First-principles data

Within GW (G0W0@HSE06), CoAsO4 (Pnc2) is found to have a calculated band gap of 3.69 eV. Within GGA-PBEsol, CdZn5S6 (R3) (+4.5% uniaxial strain along [11-20]) is found to have an effective mass of electrons of 0.16 mₑ. Within MEAM (force field), tetragonal Fe₅Co₄Ni (#83) ([100]–[001] shear strain: +4.5%) is found to have a strain energy E_s of 11.26 meV atom⁻¹ and a shearing stress (τ) of 6.893 GPa. orthorhombic Sr₄AgCu₃ (#25) was studied in GGA-PBEsol, where its formation enthalpy equals -0.08 eV/atom. triclinic C₈H₆O₄ (#2) (2 GPa) was studied in HSE06+D3(BJ), where its calculated E_g^dir equals 3.670 eV. hexagonal Na₃Ba₃As₂Bi (#189) (3 GPa) was studied in HSE, where its calculated band gap equals 1.36 eV. Within SOGGA, monoclinic ordered Zn₀.₂Cd₀.₂Hg₀.₆S₀.₄Te₀.₆ (#6) is found to have a calculated band gap of 0.00 eV. orthorhombic InGaS₃ (#36) (uniaxial [001] strain of -0.5%) was studied in DFT-LDA, where its calculated E_g^dir equals 1.754 eV. Experiment gives unstrained InGaS3 (P61) a band gap of 2.73 eV (imaging spectroscopic ellipsometry). Li3CuF6 (R3) was studied in r²SCAN, where its calculated band gap equals 2.04 eV. Within PET-MAD-S 1.6 (machine-learned potential), Cd6S5Se (R3m) (at 2 GPa) is found to have an average volume per atom of 25.1 Å3/atom. Within r²SCAN, hexagonal Ti₄InSiC₂ (#187) is found to have a lattice parameter along the a axis of 3.093 Å, a cell length c of 13.45 Å, a density ρ of 5.339 g/cm³ and a mean NN distance of 2.298 Å. monoclinic C₉H₉ClO₃ (#4) (2 GPa) was studied in MACE-MPA-0+D3(BJ) (machine-learned potential) (remark: doubtful: it relaxed to a cell whose proportions differ from the given one's by over 8%; without LO-TO splitting), where its highest phonon wavenumber at q = 0 (without LO–TO splitting) equals 3162 1/cm. Within HSE06+D3(BJ), trigonal ordered VSe₁.₇₅S₀.₂₅ (#156) (FM state) is found to have a net magnetization of 0.38 μB/atom. Within r²SCAN, BaSeCl (Immm) is found to have an average volume per atom of 34.1 Å3/atom. Within r²SCAN, orthorhombic FePd₃Ni₂ (#65) is found to have a net magnetization of 1.00 μB/atom. Within GGA-PBEsol, trigonal RbCrTeO₆ (#149) (5 GPa) is found to have a lattice parameter along the a axis of 5.082 Å, a cell length c of 5.717 Å, a density ρ of 4.689 g/cm³, a mean NN distance of 1.956 Å, a shortest bond length from Te to its first coordination sphere of 1.939 Å and a distance from Te to its farthest first-shell neighbor of 1.939 Å.